Computed values

r2SCAN meta-GGA predicts that a neutral As vacancy (site 1 of 2) in Y6As3TeS2 in C2/m (36-atom cell) has an avg. 1NN radial relaxation around the defect (+ outward, − inward) of 0.005 Å and a greatest distance moved by any host atom of 0.080 Å.
GGA-PBEsol gives orthorhombic CrCeS3(010) surface in Pnma, #62 (t_film = 3.7 Å) (remark: doubtful) a magnetic moment per atom of 0.60 Bohr magnetons per atom.
When bulk HfS2 (P-3m1) is measured, the band gap is 2.06 eV (20 K, transmittance and thermoreflectance). MS2 predicts that a sheet of CdI2-type HfS2 (1 layer thick) has a computed band gap E_g of 1.57 eV.
r2SCAN meta-GGA gives a Sb substitutional on Al in 413 MAX phase AlTi4N3 (x_Sb = 25%) a lattice constant a of 3.011 Å, a lattice parameter c of 23.32 Å, a ⟨d⟩ from the doped site to its 12 NNs of 2.942 Å and a change in cell volume per atom of 1.357 %.
GGA-PBEsol predicts that Ru substituting for Mn (site 2 of 2) in MnP4 in Cc (1 in 8) has a substitutional energy of 0.34 eV.
rev-vdW-DF2 gives orthorhombic BiSeCl in Pnma, #62 a hole eff. mass (directional harmonic avg.) of 1.179 m_e.
EV93 gives monoclinic Sr4O3F2(001) surface in C2/m, #12 (t_film = 15.3 Å) an electron affinity (EA) of 1.37 eV.
r2SCAN meta-GGA predicts that a neutral missing Cs atom (11-fold site) in rhombohedral BeCs4P2 in R-3m, #166 (supercell of 28 atoms) has a cell spin magnetic moment of 0.997 μ_B and a maximum site-projected spin moment of 0.054 μ_B.
GGA-PBEsol gives rhombohedral PdNi3FeZr in R3m, #160 (remark: doubtful: the cell and its end members may not have kept one structure) a mixing energy relative to ZrFeNi4 and ZrFePd4 in the F-43m structure of -2.536 meV atom⁻¹.
SCAN+rVV10 gives tetragonal AuNbZr2 in P4/mmm, #123 a computed band gap E_g of 0.00 eV.
DFT-LDA gives monoclinic ordered PtS0.25Se1.25Te0.5 in Pm, #6 (remark: doubtful) a mean density of states in a window of roughly ±0.4 eV centred on E_F of 0.307 states/eV per atom.
DFT-LDA gives trigonal Sn2Sr in P-3m1, #164 a computed E_gap (HOMO-LUMO) of 0.000 eV.